Simulation summary

barium strontium iron hydride BaSrFeH₆ in F4̄3m by PBE -> average volume per atom 12.6 Å^3/atom
TiSi₂C₃ in I4̄m2, ε_biax = +2% in the (001) plane by PBE -> average volume per atom 11.7 Å^3/atom
AlSb in F-43m by PBE -> average volume per atom 30.4 Å^3/atom; vs experiment: volume 28.86 Å³/atom (diffraction)
lead titanium oxide PbTiO₃ in Imma by PBEsol -> average volume per atom 12.1 Å^3/atom; vs experiment: PbTiO3 (P4mm): volume 12.66 Å³/atom (90 K, diffraction)
cubic PbZrO3 in Pm-3m, started as Pm-3m by r2SCAN+rVV10 -> average volume per atom 14.3 Å^3/atom; vs experiment: PbZrO3 (Pbam): volume 14.25 Å³/atom (300 K, diffraction)
Pt in Fm3̄m, ε_biax = +1.6% in the (001) plane by MEAM (force field) -> average volume per atom 15.2 Å^3/atom; vs experiment: unstrained Pt (Fm-3m): volume 15.08 Å³/atom (diffraction)
Fe3Pd2 in I4/mmm by PBEsol -> average volume per atom 12.7 Å^3/atom
In₂Sb₂AlP₅ in Cm by PBEsol -> average volume per atom 24.7 Å^3/atom
rock-salt SnS in Fm-3m by MACE-MPA-0 (machine-learned potential) -> average volume per atom 25.1 Å^3/atom; vs experiment: volume 24.39 Å³/atom (diffraction)
sodium lithium niobium oxide NaLiNb₂O₆ in R3 by PET-OMat-S (machine-learned potential) -> average volume per atom 12.6 Å^3/atom
niobium vanadium oxide NbV₃O₈ in Cmmm by PBE -> average volume per atom 10.5 Å^3/atom
K₂TeOF₄ in Cmcm by r2SCAN -> average volume per atom 17.3 Å^3/atom; vs experiment: volume 17.95 Å³/atom (diffraction)
L12 MnPt₃ in Pm3̄m, at 3 gigapascals by LDA -> average volume per atom 14.0 Å^3/atom; vs experiment: MnPt3 (Pm-3m) at ambient pressure: volume 14.80 Å³/atom (diffraction)
AlCu in R-3m, +0.5% biaxial strain in the (10-10) plane by EAM (force field) -> average volume per atom 13.4 Å^3/atom; vs experiment: unstrained AlCu (C2/m): volume 14.03 Å³/atom (diffraction)
intermetallic MnMo₃ in R3̄m by PBE -> average volume per atom 14.8 Å^3/atom
cesium copper aluminum iodide Cs₂CuAlI₆ in Fm3̄m by PET-MAD-S 1.6 (machine-learned potential) -> average volume per atom 37.3 Å^3/atom
HAlS₂ in Pnma by PBE (remark: doubtful: it relaxed to a cell whose proportions differ from the given one's by over 8%) -> average volume per atom 18.0 Å^3/atom
Cd₆Mg₂S₃Se₅ in R3m by PBEsol -> average volume per atom 20.8 Å^3/atom
intermetallic Lu₅Cr₂In₄ in Pbam by PBE -> average volume per atom 23.6 Å^3/atom
MgLa₂P₂Te in P6̄m2 by PET-OMat-S (machine-learned potential) -> average volume per atom 34.4 Å^3/atom
tungsten antimonide W₃Sb₇ in Im3̄m by r2SCAN -> average volume per atom 22.3 Å^3/atom
intermetallic Mn₃AuZn₂ in Cmmm, uniaxial [001] strain of -0.8% by MACE-MPA-0 (machine-learned potential) -> average volume per atom 14.7 Å^3/atom
AlB2-type MgB₂ in P6/mmm by PBE -> average volume per atom 9.6 Å^3/atom; vs experiment: volume 9.68 Å³/atom (diffraction)
hafnium zirconium niobium oxide Hf₂ZrNbO₈ in Pmm2, ε_biax = -0.75% in the (001) plane by PBE -> average volume per atom 11.1 Å^3/atom
intermetallic CaCd₉Co₂ in P6/mmm by PBE -> average volume per atom 20.1 Å^3/atom
Pd6GeSi2 in P-62m by LAK -> average volume per atom 15.3 Å^3/atom
GeSi7C8 in P3m1 by GFN1-xTB (tight binding) -> average volume per atom 11.4 Å^3/atom
silver copper tin antimonide Ag₄Cu₅Sn₂Sb in Cm by r2SCAN -> average volume per atom 16.5 Å^3/atom
TaSnS2 in P63/mmc by PET-MAD-S 1.6 (machine-learned potential) -> average volume per atom 21.1 Å^3/atom; vs experiment: volume 20.49 Å³/atom (diffraction)
niobium silicide NbSi in Cmmm by LDA -> average volume per atom 15.2 Å^3/atom
indium gallium aluminum phosphide In₂Ga₂AlP₅ in R3m by SCAN -> average volume per atom 22.3 Å^3/atom
barium zirconium titanium oxide Ba₂ZrTiO₆ in Pmm2 by r2SCAN -> average volume per atom 14.0 Å^3/atom